{"compound": "tetragonal Ti3Bi", "space_group": "I4/mcm", "method": "r²SCAN", "E_f [eV/atom]": -0.14}
{"compound": "monoclinic magnesium metavanadate", "space_group": "C2/m", "system": "Zn at the vanadium position (Zn_{V}), on 1 of 6 sublattice sites", "method": "LDA+U", "remark": "doubtful", "computed largest energy gap near the Fermi level [eV]": 2.229}
{"compound": "monoclinic Cu4Mg2SiGeSe7S", "space_group": "Pm", "method": "HSE", "crystal density [g/cm³]": 4.652, "mean nearest-neighbor separation [Å]": 2.350, "a-axis lattice constant [Å]": 6.769, "lattice constant b [Å]": 8.040, "lattice constant c [Å]": 6.799, "∠(a, c) of the conventional cell [°]": 107.6}
{"compound": "monoclinic La2NiCuSi4", "space_group": "C2", "system": "Pb at the Si position (Pb_{Si}) (site 4 of 4), on 1 of 16 sublattice sites", "method": "r²SCAN", "a-axis lattice constant [Å]": 4.287, "lattice constant b [Å]": 16.89, "lattice constant c [Å]": 4.152, "mean dopant–neighbour distance over the 4 closest atoms [Å]": 2.602, "relative variation of the volume per atom [%]": 2.570}
{"compound": "monoclinic CdGeBr4", "space_group": "C2/m", "method": "N12", "computed minimum direct energy gap [eV]": 2.841}
{"compound": "gray As", "space_group": "R-3m", "system": "sheet, 1 layer", "method": "HSE06+D3(BJ)", "ionization potential (IP) [eV]": 5.90}
{"compound": "Li2CoSnS4", "space_group": "Pc", "system": "Bi substituting for Co, 1 in 4", "method": "vdW-DF2", "remark": "doubtful: it includes the strain energy of another functional's geometry", "substitutional energy [eV]": 1.01}
{"compound": "orthorhombic Zr2Ru3PdSi3(010) surface", "space_group": "Amm2", "system": "film thickness 21.7 Å", "method": "LDA", "density of states within about 0.2 eV of the Fermi energy [states/eV per atom]": 0.588}
{"compound": "Ge2Te3", "system": "isolated sheet", "method": "r²SCAN", "work function φ [eV]": 5.14}
{"compound": "orthorhombic TlHgCl3(010) surface", "space_group": "Pnma", "system": "film thickness 4.3 Å", "method": "HISS", "computed minimum direct energy gap [eV]": 4.756, "lab value": "bulk TlHgCl3 (Pnma): band gap = 2.74 eV (single crystal, 292 K, optical absorption edge)"}
{"compound": "Au3SnSb2", "space_group": "I4/mmm", "system": "neutral Sb-on-Au antisite (next to 5 Sb and 1 Sn), 30-atom cell, from the pure elements", "method": "r²SCAN", "defect formation energy [eV]": 0.30}
{"compound": "orthorhombic Sr2Au3Sn4Ge", "space_group": "C222", "system": "Cu at the Au position (Cu_{Au}) (5-fold site), on 1 of 9 sublattice sites", "method": "PET-OMat-S (machine-learned potential)", "substitutional energy [eV]": 0.58}
{"compound": "hexagonal Sc10In3Te3", "space_group": "P-62m", "method": "r2SCAN+rVV10", "density of states within about 0.4 eV of the Fermi energy [states/eV per atom]": 0.760}
{"compound": "orthorhombic InAlTe3", "space_group": "Cmc21", "method": "r2SCAN+D3(BJ)", "bulk modulus B [GPa]": 27}
{"compound": "GaAlS2Se", "space_group": "Cm", "system": "(010) surface, 7.5 Å film", "method": "r2SCAN+rVV10", "computed minimum direct energy gap [eV]": 2.429}
{"compound": "chalcopyrite CuGaSe2", "space_group": "I-42d", "system": "Na substituting for Cu, 1 in 8", "method": "evGW0@r2SCAN", "computed largest energy gap near the Fermi level [eV]": 0.843, "computed highest occupied to lowest unoccupied eigenvalue gap [eV]": 0.843, "lab value": "undoped CuGaSe2 (chalcopyrite, I-42d): band gap = 1.63 eV (298 K, one of two listed values)"}
{"compound": "In2GaAlO6", "space_group": "P1", "system": "neutral O vacancy (site 2 of 6), 30-atom cell, from the pure elements", "method": "r²SCAN", "defect formation energy [eV]": 4.09}
{"compound": "Nb2WSi2", "space_group": "P4/mbm", "method": "PET-OMat-S (machine-learned potential)", "E_f [eV/atom]": -0.48}
{"compound": "HfTiS4", "system": "isolated sheet", "method": "GGA-PBEsol", "ionization potential (IP) [eV]": 5.98}
{"compound": "Cs3Cl2Br", "space_group": "P-3m1", "system": "S substituting for Br, 1 in 4", "method": "GGA-PBEsol", "computed largest energy gap near the Fermi level [eV]": 3.525, "computed highest occupied to lowest unoccupied eigenvalue gap [eV]": 0.000}
{"compound": "ilmenite-type zinc metatitanate", "system": "As at the Ti position (As_{Ti}), on 1 of 8 sublattice sites", "method": "HSE", "a-axis lattice constant [Å]": 5.073, "lattice constant c [Å]": 13.94, "mean dopant–neighbour distance over the 6 closest atoms [Å]": 1.995, "relative variation of the volume per atom [%]": 0.416}
{"compound": "InNbO4", "space_group": "P2/c", "method": "optB86b-vdW", "computed largest energy gap near the Fermi level [eV]": 3.302, "computed highest occupied to lowest unoccupied eigenvalue gap [eV]": 3.302}
{"compound": "cubic MoIr7", "space_group": "Fm-3m", "system": "neutral Mo on the Ir site (Mo_{Ir}) (next to 12 Ir), calculated in a cell of 32 atoms", "method": "rMS-RPBEl", "density of states within about 0.4 eV of the Fermi energy [states/eV per atom]": 0.793}
{"compound": "monoclinic PdAu4In", "space_group": "C2/m", "method": "GGA-PBEsol", "Debye temperature Θ_D from the average sound velocity [K]": 180.9}